DFT results

B2 RhGa (Pm-3m) / AM05 / E_form -0.72 eV/atom [lab value: formation enthalpy -146.4 kJ/mol (powder, high-temperature direct synthesis calorimetry)]
alpha-InCl / B3LYP (remark: it relaxed far from the starting structure) / E_form -1.06 eV/atom [lab value: formation enthalpy -186.2 kJ/mol (cubic, 298 K)]